[TASK] CoCu2I4 (space group No. 121): max. atomic spin moment ms = 2.390 Bohr magnetons
[HSE06] Ba2OsBiO6 (space group R-3), -1.5% uniaxial strain along [1-100] (remark: not the ground state): max. atomic spin moment ms = 1.692 Bohr magnetons
[PBEsol+SOC] Sc2NiSiO6 (space group No. 148): max. atomic spin moment ms = 1.539 Bohr magnetons, maximum absolute site-resolved orbital moment m_orb = 0.135 Bohr magnetons
[HSE06] Na2TiCrS4 (space group P2/m), on the lattice of Na2TiCrSe4: max. atomic spin moment ms = 3.156 Bohr magnetons
[N12] CaMnF6 (space group R-3m), on the lattice of SrMnF6: max. atomic spin moment ms = 2.635 Bohr magnetons
[PBEsol] Nb4Co3Ir5 (space group P2/m) (remark: doubtful): max. atomic spin moment ms = 0.702 Bohr magnetons
[r²SCAN] MoCaAsO6 (space group No. 149): max. atomic spin moment ms = 0.589 Bohr magnetons
[PBEsol] V4S3O3 (space group C2) (remark: doubtful): max. atomic spin moment ms = 1.623 Bohr magnetons
[HSE06] Tl2MnSnS4 (space group I-42m): max. atomic spin moment ms = 4.508 Bohr magnetons
[HSE06] FeC2N2S2 (space group No. 12), -1.5% uniaxial strain along [100] (remark: not the ground state): max. atomic spin moment ms = 3.460 Bohr magnetons [observed: unstrained FeC2N2S2 (C2/m): ordered moment 4.95 μB (for Fe, 10 K, neutron powder diffraction)]
[HISS] SnMnCu2S4 (space group No. 82) (remark: not the ground state): max. atomic spin moment ms = 4.392 Bohr magnetons [observed: SnMnCu2S4 (I-42m): ordered moment 4.28 μB (single crystal, for Mn, 2 K, single-crystal neutron diffraction)]
[mBJ] InVPF6 (space group No. 143): max. atomic spin moment ms = 2.767 Bohr magnetons
[r2SCAN50] CrAuS2 (space group No. 166): max. atomic spin moment ms = 3.032 Bohr magnetons
[r2SCAN+rVV10] MgFe2O3 (space group Immm): max. atomic spin moment ms = 3.590 Bohr magnetons
[HSE06] ReCaF6 (space group No. 166), on the lattice of SrReF6: max. atomic spin moment ms = 1.849 Bohr magnetons
[HSE06] Re2NiO8 (space group No. 164), +3% biaxial strain in the (0001) plane, other dimensions held: max. atomic spin moment ms = 1.785 Bohr magnetons